First-principles data

When V7Ga3 (C2/m) is calculated with r²SCAN, the volume per atom is 14.0 Å3/atom.

When NaRhSe2 (No. 164) is calculated with r²SCAN, the volume per atom is 20.4 Å3/atom.

We ran r²SCAN+U+rVV10 on C6H14Cr3N2O10 (No. 2) and found that its volume per atom is 9.1 Å3/atom. In experiments on it, the volume is 9.85 Å³/atom (273 K, diffraction).

We ran r²SCAN+rVV10 on InSnTe3 (P-31m) and found that its volume per atom is 34.4 Å3/atom.